formula & symmetry & theory & remark & result & lab value \\
\hline
VCrC2 & P4/mmm & PBEsol & - & largest atomic moment 0.60 μB; magnetisation 0.00 T; size of the spin polarisation at Fermi level 0.00 %; lead of parallel spins over the best other order -6 meV per magnetic atom & - \\
TiV & P2$_{1}$/m & r2SCAN & - & largest atomic moment 1.95 μB; magnetisation 0.00 T; size of the spin polarisation at Fermi level 0.00 % & - \\
Dy$_{2}$GaSi & Amm2 & r2SCAN & 4f moments left out; the magnetic order is undecided & largest atomic moment 0.09 μB; magnetisation 0.00 T; size of the spin polarisation at Fermi level 0.00 %; lead of parallel spins over the best other order -11 meV per magnetic atom & - \\
Sc15RhC8 & P3m1 & r2SCAN & - & largest atomic moment 0.11 μB; magnetisation 0.00 T; size of the spin polarisation at Fermi level 44 %; lead of parallel spins over the best other order 31 meV per magnetic atom & - \\
ScFe$_{3}$Si$_{2}$ & Pmmn & r2SCAN & - & largest atomic moment 2.77 μB; magnetisation 0.75 T; size of the spin polarisation at Fermi level 4 % & - \\
Cr8ZrTi7F48 & I4/mmm & r2SCAN+U & - & largest atomic moment 3.14 μB; magnetisation 0.00 T; lead of parallel spins over the best other order -2 meV per magnetic atom & - \\
Fe$_{6}$Ge$_{2}$Si & P-62m & r2SCAN & - & largest atomic moment 2.64 μB; magnetisation 1.40 T; size of the spin polarisation at Fermi level 52 %; lead of parallel spins over the best other order 50 meV per magnetic atom & - \\
wolframite-type NiMoO4 & P2/c & r2SCAN+U & - & largest atomic moment 1.69 μB; magnetisation 0.00 T; lead of parallel spins over the best other order -10 meV per magnetic atom & NiMoO4 (C2/m): ordered moment 1.62 μB (for Ni, 1.5 K, neutron powder diffraction) \\
CaV$_{3}$O$_{6}$ & P4$_{2}$/nmc & r2SCAN & - & largest atomic moment 1.63 μB; magnetisation 0.57 T; size of the spin polarisation at Fermi level 100 %; lead of parallel spins over the best other order 13 meV per magnetic atom & - \\
Ba$_{3}$Ir$_{2}$O$_{7}$ & I4/mmm & r2SCAN & the magnetic order is undecided & largest atomic moment 0.23 μB; magnetisation 0.00 T; size of the spin polarisation at Fermi level 0.00 %; lead of parallel spins over the best other order -3 meV per magnetic atom & - \\
Ba$_{8}$Ca$_{7}$CdMo$_{8}$F$_{56}$ & P1 & r2SCAN+U & the magnetic order is undecided & largest atomic moment 1.73 μB; magnetisation 0.23 T; lead of parallel spins over the best other order 0.0 meV per magnetic atom & - \\
Ne$_{63}$Li & Fm-3m & r2SCAN & the magnetic order is undecided & largest atomic moment 0.35 μB; magnetisation 0.01 T & - \\
Ti$_{3}$V$_{5}$O$_{16}$ & Cm & r2SCAN+U & - & largest atomic moment 0.85 μB; magnetisation 0.22 T; lead of parallel spins over the best other order 3 meV per magnetic atom & - \\
CaNiGe$_{2}$O$_{6}$ & C2/c & r2SCAN+U & - & largest atomic moment 1.72 μB; magnetisation 0.00 T; lead of parallel spins over the best other order -3 meV per magnetic atom & ordered moment 2.09 μB (for Ni, 1.4 K, neutron powder diffraction) \\
ZrCuAu & I4mm & r2SCAN & the magnetic order is undecided & largest atomic moment 0.20 μB; magnetisation 0.08 T; size of the spin polarisation at Fermi level 30 %; lead of parallel spins over the best other order -1 meV per magnetic atom & - \\
Ti$_{16}$C$_{5}$N$_{3}$ & R-3m & r2SCAN & the magnetic order is undecided & largest atomic moment 0.06 μB; magnetisation 0.04 T; size of the spin polarisation at Fermi level 37 %; lead of parallel spins over the best other order 2 meV per magnetic atom & - \\
GaIr3O8 & Immm & r2SCAN & - & largest atomic moment 0.30 μB; magnetisation 0.00 T; size of the spin polarisation at Fermi level 0.00 %; lead of parallel spins over the best other order -9 meV per magnetic atom & - \\
Mn$_{3}$B$_{2}$ & P4/mbm & r2SCAN & - & largest atomic moment 2.08 μB; magnetisation 1.48 T; size of the spin polarisation at Fermi level 56 %; lead of parallel spins over the best other order 10 meV per magnetic atom & - \\
Fe$_{5}$In$_{2}$Si & I4/mmm & r2SCAN & - & largest atomic moment 2.74 μB; magnetisation 0.00 T; size of the spin polarisation at Fermi level 0.00 %; lead of parallel spins over the best other order -29 meV per magnetic atom & - \\
Sr$_{16}$Ni$_{15}$RhO$_{48}$ & Cm & r2SCAN+U & the magnetic order is undecided & largest atomic moment 0.57 μB; magnetisation 0.01 T; lead of parallel spins over the best other order 1 meV per magnetic atom & - \\
Sc$_{4}$CoPt$_{3}$ & Pmmm & r2SCAN & - & largest atomic moment 1.63 μB; magnetisation 0.00 T; size of the spin polarisation at Fermi level 0.00 %; lead of parallel spins over the best other order -60 meV per magnetic atom & - \\
MnSc$_{3}$O$_{6}$ & R-3 & r2SCAN & the magnetic order is undecided & largest atomic moment 4.14 μB; magnetisation 0.40 T; lead of parallel spins over the best other order 2 meV per magnetic atom & - \\
LaZnTl & P6$_{3}$/mmc & r2SCAN & - & largest atomic moment 0.06 μB; magnetisation 0.02 T; size of the spin polarisation at Fermi level 2 % & - \\
FeI2 & P-3m1 & r2SCAN+rVV10 & the magnetic order is undecided & largest atomic moment 3.54 μB; magnetisation 0.00 T & ordered moment 3.7 μB (for Fe) \\